First-principles data

| compound | space group | case | theory | remark | result | lab value |
|---|---|---|---|---|---|---|
| orthorhombic GeS | Pnma | sheet, 2 layers | HSE06@PBE | - | electron affinity 3.18 eV | GeS (Pnma): electron affinity = 4.11 eV (photoemission ionisation energy minus band gap) |
| NbTaCN | Cm | (010) surface plane, 9.0 Å thick layer | MACE-MPA-0 (machine-learned potential) | - | surface energy 2.28 J/m² | - |
| SiSn | R-3m | (10-11) surface plane, 10.7-Å-thick slab passivated with hydrogen | GGA-PBE | - | work function 3.89 eV | - |
| BiSb | R3m | (11-20) surface plane, 11.0 Å thick layer | DFT-LDA | - | ionization energy 4.57 eV | - |
| rocksalt PbSe | Fm-3m | neutral lead self-interstitial (Pb_i), 32-atom simulation cell, Pb-rich chemical potentials | MS2 | doubtful | formation energy 2.81 eV | - |
| Ti2ZrN3 | P-3m1 | - | r2SCAN meta-GGA | - | density of states within about 0.2 eV of the Fermi level 0.359 states/eV per atom | - |
| Hf2Zr2C3N | R3m | neutral C vacancy (next to 6 Hf), 32-atom cell, from the pure elements | MACE-MPA-0 (machine-learned potential) | - | formation energy 2.01 eV | - |
| GaInS2 | R3m | nanosheet, 3-layer slab | PBE+D3(BJ) | - | cleavage energy 0.32 J/m² | - |
| B2 MgAu | Pm-3m | neutral Mg vacancy, 32-atom cell, Mg-rich | revPBE | - | formation energy 2.05 eV | - |
| Sb4S5Se | P1 | tin-on-antimony substitution (Sn_Sb) (site 2 of 4), 1 in every 12 substituted | DFT-LDA | doubtful: it includes the strain energy of another functional's geometry | substitution energy -0.17 eV | - |
| spinel Rh2MgO4 | - | copper-on-magnesium substitution (Cu_Mg), 1 in every 8 substituted | GGA-PBE | - | largest spin moment on one atom 0.192 μB | - |
| Ti2Hf2CN3 | R-3m | (11-20) surface plane, 4.7 Å thick layer | GGA-PBE | - | surface energy 3.00 J/m² | - |